## Ti$_2$Al in P6$_3$/mmc, using the Ti$_2$Sn cell parameters
MS2 results
electronic density of states near the Fermi level (within about 0.2 eV): 1.233 states/eV per atom

## SrRuO$_3$ in I4/mcm, -1% equibiaxial strain in (110)
DFT-HSE06 results
electronic density of states near the Fermi level (within about 0.2 eV): 0.137 states/eV per atom
degree of spin polarisation around E$_F$: -100 %
maximum site-projected spin moment: 1.253 μ_B
energy relative to the unstrained structure: 1.797 meV per atom
half-trace of the in-plane stress tensor (compression negative): -4.730 GPa
measured: unstrained SrRuO3 (Pnma): ordered moment 1.4 μB (for Ru, neutron powder diffraction)

## WTaGeSi3 in Cm
DFT (LDA) results
electronic density of states near the Fermi level (within about 0.2 eV): 0.240 states/eV per atom

## CoNi$_3$ in R$\bar{3}$m, +2.4% equibiaxial strain in (0001)
PBEsol+SOC results
electronic density of states near the Fermi level (within about 0.2 eV): 1.354 states/eV per atom
maximum site-projected spin moment: 1.711 μ_B
maximum on-site orbital magnetic moment (absolute value): 0.081 μ_B
measured: unstrained CoNi3 (alloy, Fm-3m): ordered moment 1.9 μB (for Co, neutron diffuse scattering)

## Zn$_2$In in Cmcm
DFT-PBEsol results
electronic density of states near the Fermi level (within about 0.2 eV): 0.322 states/eV per atom
free-carrier plasma energy averaged over all directions: 10.58 eV
product of resistivity and electron mean free path, averaged over directions: 6.823 10⁻¹⁶ Ω m²

## LuIr in P6$_3$/mmc, under uniaxial strain of +1.2% in the [0001] direction
DFT-PBEsol results
electronic density of states near the Fermi level (within about 0.2 eV): 0.941 states/eV per atom
⟨v$_F$⟩: 3.588 10⁵ m/s
energy relative to the unstrained structure: 1.148 meV per atom
uniaxial stress (tension positive): 1.166 GPa

## ZrTaTi$_2$Ge$_2$ in P4mm
LAK results
electronic density of states near the Fermi level (within about 0.2 eV): 0.669 states/eV per atom

## Mg$_2$Pd$_3$Sb in P$\bar{3}$m1, +2.4% equibiaxial strain in (0001)
DFT-PBEsol results
electronic density of states near the Fermi level (within about 0.2 eV): 0.345 states/eV per atom
half-trace of the in-plane stress tensor (compression negative): 4.864 GPa

## IrAgTe$_4$ in P2/m, at a pressure of 1 GPa
DFT-r2SCAN results
electronic density of states near the Fermi level (within about 0.2 eV): 0.282 states/eV per atom

## Sr$_2$BeP$_2$ in Cmc2$_1$
revTPSS results
electronic density of states near the Fermi level (within about 0.2 eV): 0.079 states/eV per atom

## As2BiCsZn4 in No. 123, at 1 GPa
SCAN results
electronic density of states near the Fermi level (within about 0.2 eV): 0.086 states/eV per atom

## MnNi$_7$ in Fm$\bar{3}$m, (001)-plane biaxial strain: -2.25%, cell clamped out of plane
DFT-r2SCAN results
electronic density of states near the Fermi level (within about 0.2 eV): 0.865 states/eV per atom
degree of spin polarisation around E$_F$: -67.74 %
maximum site-projected spin moment: 3.479 μ_B
energy relative to the unstrained structure: 15.88 meV per atom
half-trace of the in-plane stress tensor (compression negative): -11.32 GPa

## β-Ti$_3$Au in Pm$\bar{3}$n
AM05 results
electronic density of states near the Fermi level (within about 0.2 eV): 0.996 states/eV per atom

## Mo3In in P4/mmm, on the lattice of Ta3In
HSE12s results
electronic density of states near the Fermi level (within about 0.2 eV): 0.493 states/eV per atom
⟨v$_F$⟩: 5.493 10⁵ m/s

## Ag$_2$Al$_7$ in P$\bar{3}$1m
DFT-r2SCAN results
remark: doubtful
electronic density of states near the Fermi level (within about 0.2 eV): 0.288 states/eV per atom

## AlSe in P6$_3$/mmc
PBEsol+D3 results
electronic density of states near the Fermi level (within about 0.2 eV): 0.323 states/eV per atom
⟨v$_F$⟩: 7.455 10⁵ m/s